DFT results

| formula | symmetry | case | experiment | theory | remark | calculated band gap [eV] |
|---|---|---|---|---|---|---|
| trigonal Sn3CGe2 | P3m1, no. 156 | - | - | PW91 | - | 0.00 |
| tetragonal Zr6Ba2BCl17 | I4/m, no. 87 | under 0.5 GPa pressure | - | PBE0@PBE | - | 2.38 |
| trigonal Fe2Mn | P-3m1, no. 164 | (0001) biaxial strain, ε∥ = -4.5%, ε⊥ = 0 | - | GGA-PBE | - | 0.00 |
| tetragonal WCeSr2S6 | P4/mmm, no. 123 | under 2 GPa pressure | - | GGA-PBE | - | 0.00 |
| cubic Ni2Fe | Fd-3m, no. 227 | - | - | AM05 | - | 0.00 |
| monoclinic AlScIn2N4 | Pm, no. 6 | cell parameters taken from In2GaAlN4 | - | HSE06 hybrid DFT | - | 2.22 |
| CdHgZn2S4 | P3m1 | +2.4% biaxial strain in the (0001) plane, other dimensions held | - | PBEsol0 | - | 2.09 |
| VTi3Si4 | Pmmm | -0.5% biaxial strain in the (001) plane | - | GGA-PBEsol | - | 0.00 |
| 24R-SiC | R3m | - | band gap 2.73 eV (24R, indirect, exciton energy gap, free-exciton binding energy not added, low temperature, optical absorption and luminescence) | GGA-PBEsol | - | 1.60 |
| orthorhombic TiZr2HfO8 | C222, no. 21 | (001) plane strained biaxially by -3% | - | mBJ | - | 3.92 |
| orthorhombic SnHfO4 | Pmma, no. 51 | - | - | DFT-LDA | - | 2.83 |
| rhombohedral ZrCrCN | R3m, no. 160 | (0001) biaxial strain, ε∥ = -1.5%, ε⊥ = 0 | - | GGA-PBEsol | not the ground state | 0.00 |
| rhombohedral HfMnO3 | R3c, no. 161 | - | - | PBEsol+U | - | 3.47 |
| beta-Ga2O3 | C2/m | +1% uniaxial strain along [010] | unstrained Ga2O3 (β, C2/m): band gap 4.8 eV (298 K) | GGA-PBE | - | 1.93 |
| trigonal Co2RhRu | P3m1, no. 156 | (0001) plane strained biaxially by -0.75% | - | DFT-LDA | - | 0.00 |
| monoclinic AlGaAg2O4 | C2/m, no. 12 | cell parameters taken from Na2GaAlO4 | - | HSE06@PBE | - | 1.90 |
| trigonal ZrS2 | P-3m1, no. 164 | - | band gap 1.68 eV (1T octahedral layered) | HSE06 hybrid DFT | - | 1.41 |
| triclinic ordered Hf0.5Zr0.5S2 | P1, no. 1 | - | - | GGA-PBEsol | - | 0.77 |
| CoAuAl | Pm | at 2.5 GPa | - | GGA-PBE | - | 0.00 |
| SnGe3Si12 | Cm | +2.4% biaxial strain in the (100) plane | - | r2SCAN meta-GGA | - | 0.34 |
| orthorhombic Ta3N5 | Cmcm, no. 63 | (001) plane strained biaxially by -1% | - | HSE06@PBE | - | 2.34 |
| orthorhombic Sn3HfO8 | Pmmm, no. 47 | - | - | HSE06@PBE | - | 2.37 |
| monoclinic Ag2Na3Cl5 | C2/m, no. 12 | - | - | PBE0@PBE | - | 4.79 |
| Sn2HfGeAs4 | Cm | - | - | r2SCAN meta-GGA | - | 0.47 |